How well do first-principles methods describe Sr2CoO2Br2 (I4/mmm)?

Lattice constant c: lab: 16.408 Å (powder X-ray diffraction) | calculated: r²SCAN+D3(BJ) 16.46 Å; PBE+D3(BJ) 16.5 Å
Lattice constant a: lab: 4.089 Å (powder X-ray diffraction) | calculated: PBE+D3(BJ) 4.037 Å; r²SCAN+D3(BJ) 4.053 Å